Calculations on CoY (Cmcm, orthorhombic) (keeping the YGe lattice) with r²SCAN yield a lowest zone-center optical phonon frequency (negative if imaginary) of 99.29 cm-1. With GFN1-xTB (tight binding), we obtain for ordered Ge0.25Si0.75 (P2/m, monoclinic) ((010) plane strained biaxially by -1%) a lowest zone-center optical phonon frequency (negative if imaginary) of 65.64 cm-1. In the lab, unstrained In2Ba3O6 (I4/mmm) shows a volume of 17.33 Å³/atom (diffraction). Calculations on In2Ba3O6 (I4/mmm, tetragonal) (ε_[110] = -1%, uniaxial) with GGA-PBEsol yield a volume of 17.0 Å^3/atom. With Stillinger-Weber (force field), we obtain for Zn6S4SeTe (P3m1, trigonal) a bulk modulus K of 100 GPa.